{"compound": "ReSeTe", "system": "Sb replacing Se (site 1 of 2) in a sheet, sublattice concentration 1/12", "method": "r²SCAN+SOC", "remark": "doubtful: it includes the strain energy of another functional's geometry", "substitutional energy [eV]": 1.47}
{"compound": "Mo6Cr7", "space_group": "R-3m, No. 166", "system": "(10-11) slab, film thickness 4.1 Å", "method": "DFT-PBEsol", "remark": "doubtful", "mean nearest-neighbor separation [angstrom]": 2.392, "film thickness t from the outermost nuclear positions [angstrom]": 3.331, "minimum interatomic distance [angstrom]": 2.314}
{"compound": "η-AuSn4", "space_group": "Ccce, No. 68", "method": "DFT-r2SCAN", "a [angstrom]": 6.589, "unit cell dimension b [angstrom]": 11.92, "unit cell dimension c [angstrom]": 6.489, "calculated density [g/cc]": 8.755, "mean nearest-neighbor separation [angstrom]": 2.894, "average distance between Au and its 8 nearest neighbours [angstrom]": 2.898, "expt.": "a = 6.547, b = 11.757, c = 6.496 Å (X-ray diffraction, on the paper's own axes); AuSn4 (Aea2): density = 8.931 g/cm³ (297.8 K, specific gravity of alloy at this composition)"}
{"compound": "RbLiCrO4", "space_group": "P31c, No. 159", "system": "neutral vacant Cr site, relative to the pure elements, supercell of 42 atoms", "method": "DFT-r2SCAN", "remark": "doubtful", "E_f [eV]": 14.94}
{"compound": "Pd7Ni5", "space_group": "C2/m, No. 12", "system": "(1 0 0) slab, film thickness 5.4 Å", "method": "SOGGA", "remark": "doubtful: it includes the strain energy of another functional's geometry", "surface energy σ [J/m^2]": 2.06}
{"compound": "vanadium (V)", "system": "(0001) slab, roughly 11 Å in thickness, outermost V sites occupied by Nb", "method": "DFT (LDA)", "theoretical band-gap energy [eV]": 0.00}
{"compound": "Ti3Nb3GeSi2", "system": "(10-10) slab, ca. 12 Å thick, in the ordered crystal's own setting, outermost Si sites occupied by Pt", "method": "DFT-HSE06", "D(E) averaged from about 0.2 eV below to about 0.2 eV above EF [states/eV per atom]": 0.554}
{"compound": "BaMgAsF", "space_group": "P4/nmm, No. 129", "system": "(1 0 0) slab, film thickness 6.5 Å", "method": "DFT-r2SCAN", "theoretical band-gap energy [eV]": 1.24}